Computed values

IrPtNi2Si4 (Pm), -2.4% biaxial strain in the (100) plane | RPBE | theoretical band gap: 0.00 eV
AuCu2 (I4/mmm), +1% uniaxial strain along [110] | GGA-PBEsol (remark: doubtful) | lattice constant c: 8.492 Å | longest distance from Cu to its first shell of neighbours: 3.067 Å
RuPdNi2Ge4 (Pm) | LDA (VWN) | density of states within about 0.2 eV of the Fermi level: 0.329 states/eV per atom
Ga3NPAs (Imm2) | GGA-PBEsol | energy of formation: -0.22 eV/atom
ordered Ge0.25Si0.75O2 (C2/m) | GGA-PBE | hole mass (harmonic mean over directions): 1.311 m_e
CoPtNi2Si4 (Pm) | PET-OMat-S (machine-learned potential) (remark: without LO-TO splitting) | top optical phonon: 436 cm-1
Ru3Pt (Imm2) | GGA-PBEsol | density of states within about 0.2 eV of the Fermi level: 1.060 states/eV per atom | mean Fermi velocity: 3.958 10⁵ m/s | Drude plasma energy (mean over directions): 6.405 eV | resistivity times mean free path, ρλ (mean over directions): 5.903 10⁻¹⁶ Ω m²
PdNiGe2 (Pmn21), +2.4% uniaxial strain along [010], other dimensions held | GGA-PBEsol (remark: doubtful) | energy relative to the unstrained cell: 5.175 meV/atom
hcp Ru | PET-OMat-S (machine-learned potential) | bulk modulus: 295 GPa; vs observed: bulk modulus = 321 GPa (hexagonal)
InGaAl2N4 (P-42m), +4.5% biaxial strain in the (100) plane, other dimensions held | HSE06@PBE | theoretical smallest direct gap: 2.538 eV
NbMnIrNi (Pmm2) | GGA-PBEsol | net moment: 0.00 μB/atom
GaP (R-3m), at 12 GPa | GFN1-xTB (tight binding) | volume: 20.4 Å³/atom; vs observed: GaP (F-43m) at ambient pressure: volume = 20.24 Å³/atom (diffraction)
MgCdHF3 (Cmcm), +1% biaxial strain in the (001) plane | PET-OMat-S (machine-learned potential) | volume: 13.2 Å³/atom
pyrochlore Y2Mn2O7, -2.25% uniaxial strain along [001], other dimensions held | GGA-PBEsol | mean electron mass: 1.11 m_e
Ga2AlPAs2 (P3m1), -0.5% biaxial strain in the (0001) plane | GW (G₀W₀@PBE) | theoretical band gap: 1.56 eV
W2MoGeSi5 (Cm), -3% uniaxial strain along [010] | SevenNet-l3i5 (machine-learned potential) | energy relative to the unstrained cell: 12.35 meV/atom | uniaxial stress, positive in tension: -9.596 GPa
HfZrGeSiO8 (I-4), +2.25% uniaxial strain along [100] | GGA-PBE | hole mass (harmonic mean over directions): 1.408 m_e | energy relative to the unstrained cell: 4.450 meV/atom | uniaxial stress, positive in tension: 6.387 GPa
GaB2As3 (P3m1) | GGA-PBEsol | theoretical band gap: 0.00 eV
RhAl2 (P4/mmm) | rev-vdW-DF2 | density of states within about 0.2 eV of the Fermi level: 0.405 states/eV per atom | mean Fermi velocity: 7.274 10⁵ m/s
Ag3BO3 (R-3c), +1.5% biaxial strain in the (0001) plane | HSE06@PBE | theoretical band gap: 2.10 eV
ordered CsI0.5Br0.5 (Fm-3m), +1.6% biaxial strain in the (001) plane, other dimensions held | GGA-PBE | energy relative to the unstrained cell: 2.045 meV/atom | mean in-plane stress, positive in tension: 0.413 GPa
Ti2VPtSi4 (Pm), at 4 GPa | r²SCAN+rVV10 | density of states within about 0.2 eV of the Fermi level: 0.456 states/eV per atom
Ag3Cu3Sn2 (Pm) | GGA-PBE | energy of formation: 0.04 eV/atom
pyrochlore Lu2Ti2O7 (Fd-3m), -2% biaxial strain in the (001) plane | GGA-PBE | theoretical band gap: 2.37 eV